Simulation summary

trigonal Bi2SbSe3 in P-3m1, no. 164
functional: r2SCAN+rVV10
volume: 29.6 Å³ per atom

La1.5Gd0.5Sn2O7 in Fd-3m, no. 227, random-alloy phase
functional: r²SCAN
volume: 13.8 Å³ per atom

Cu0.75Ni2.25Pt in Pm-3m, no. 221, random-alloy phase
functional: r²SCAN
volume: 12.1 Å³ per atom

rhombohedral CmI3 in R-3, no. 148
functional: r2SCAN+rVV10
volume: 43.9 Å³ per atom

tetragonal PbAcO2Br in I4mm, no. 107
functional: r2SCAN+rVV10
volume: 22.5 Å³ per atom

orthorhombic nickel monosilicide in Pnma, no. 62
functional: r²SCAN
volume: 11.9 Å³ per atom
measured: volume 12.15 Å³/atom (diffraction)

monoclinic Ba2SnS4 in P2_1/c, no. 14
functional: r2SCAN+rVV10
volume: 28.7 Å³ per atom
measured: Ba2SnS4 (Pna21): volume 29.54 Å³/atom (diffraction)

Ti0.1V0.9O2 in Pnma, no. 62, random-alloy phase
functional: r2SCAN+U
volume: 10.8 Å³ per atom

monoclinic ScGaO3 in C2/c, no. 15
functional: r²SCAN
volume: 11.8 Å³ per atom

orthorhombic V3O5F in Pmn2_1, no. 31
functional: r2SCAN+U
volume: 10.2 Å³ per atom

rhombohedral PaHS2 in R3m, no. 160
functional: r2SCAN+rVV10
volume: 19.6 Å³ per atom

Sc0.75Mn0.25Pd in Pm-3m, no. 221, random-alloy phase
functional: r²SCAN
volume: 17.1 Å³ per atom